Calculated properties

PET-OMAD-S (machine-learned potential) run on Rh2CuGe in Fm-3m, #225 finished: formation enthalpy = -0.41 eV per atom
HSE06 run on Zr6CN5 in P-31m, #162 finished: formation enthalpy = -1.66 eV per atom
LAK run on AuInGe in F-43m, #216 (remark: doubtful: it includes the strain energy of another functional's geometry) finished: formation enthalpy = 0.13 eV per atom
PBEsol run on Ba2Sr2P2O in I4/mmm, #139 finished: formation enthalpy = -1.61 eV per atom
PBEsol run on BaZnGa in P63/mmc, #194 finished: formation enthalpy = -0.30 eV per atom
PET-OMat-S (machine-learned potential) run on Pt5CdP in P4/mmm, #123 finished: formation enthalpy = -0.35 eV per atom
OFR2 run on MnCoRhSn in Pmmm, #47 finished: formation enthalpy = -0.20 eV per atom
MACE-MPA-0 (machine-learned potential) run on AuPdIn in C2/m, #12 finished: formation enthalpy = -0.35 eV per atom
HSE06 run on SrRh2GeP in I4mm finished: formation enthalpy = -1.02 eV per atom
PET-OMat-S (machine-learned potential) run on PbZn3TeSSe2 in Cm, #8 finished: formation enthalpy = -0.53 eV per atom
PBEsol run on In6P5As in Pmm2, #25 finished: formation enthalpy = -0.20 eV per atom
OFR2 run on ordered Ga0.25Al0.75P0.25Sb0.75 in R3m, #160 finished: formation enthalpy = -0.22 eV per atom
PBEsol+D3(BJ) run on RbNa2P in Pmmn finished: formation enthalpy = -0.37 eV per atom
LDA run on Ca3Ru2Au in P4/mmm, #123 (remark: doubtful: it includes the strain energy of another functional's geometry) finished: formation enthalpy = 0.12 eV per atom
PBEsol run on barium zirconate in R-3c, #167 finished: formation enthalpy = -3.43 eV per atom; vs measured: BaZrO3 (cubic perovskite, Pm-3m): formation enthalpy = -1780 kJ/mol (powder, 298.15 K, emf third-law analysis combined with binary oxide data)
SevenNet-l3i5 (machine-learned potential) run on Ti2CoAl in F-43m, #216 finished: formation enthalpy = -0.31 eV per atom
PBEsol run on HfPd in Cmcm, #63 finished: formation enthalpy = -0.68 eV per atom; vs measured: formation enthalpy = -134.8 kJ/mol (high-temperature mixing calorimetry at 1400 K)
HSE06 run on Ca2SbN3 in C2/c, #15 finished: formation enthalpy = -0.49 eV per atom
PBEsol run on ZrMoN2 in P-6m2 finished: formation enthalpy = -1.07 eV per atom
r²SCAN+D3(BJ) run on LaCl2I in R-3m finished: formation enthalpy = -2.47 eV per atom
r2SCAN run on FrYO2 in P63/mmc finished: formation enthalpy = -2.80 eV per atom
PET-OMAD-S (machine-learned potential) run on ordered Zr0.5Ti0.5Si2 in C2/m, #12 finished: formation enthalpy = -0.47 eV per atom
PBEsol run on SrCaCl2 in R-3m finished: formation enthalpy = -1.73 eV per atom
r²SCAN+D3(BJ)-ATM run on Li2AcBSe2S2 in Fmm2, #42 finished: formation enthalpy = -1.49 eV per atom
BEEF-vdW run on Zr3CoNi2Zn3 in P-62m finished: formation enthalpy = -0.36 eV per atom
r²SCAN+rVV10 run on Sn3S4Se2 in C2/m (remark: doubtful: it includes the strain energy of another functional's geometry) finished: formation enthalpy = -0.54 eV per atom
r2SCAN run on indium vanadate in I41/a, #88 finished: formation enthalpy = -2.23 eV per atom
MS2 run on ordered Ta0.5Nb0.5N in P-62m, #189 (remark: doubtful: it includes the strain energy of another functional's geometry) finished: formation enthalpy = -1.23 eV per atom
LDA run on SrYPt2 in Amm2 (remark: doubtful: it includes the strain energy of another functional's geometry) finished: formation enthalpy = -0.94 eV per atom
MACE-MPA-0 (machine-learned potential) run on ordered Mg0.4Hg0.2Zn0.4O in R3m, #160 finished: formation enthalpy = -1.76 eV per atom
optB86b-vdW run on Ta3Mo3Pt2 in R32, #155 finished: formation enthalpy = -0.31 eV per atom
PBEsol run on Rb2SrIn in P4/mmm, #123 finished: formation enthalpy = 0.18 eV per atom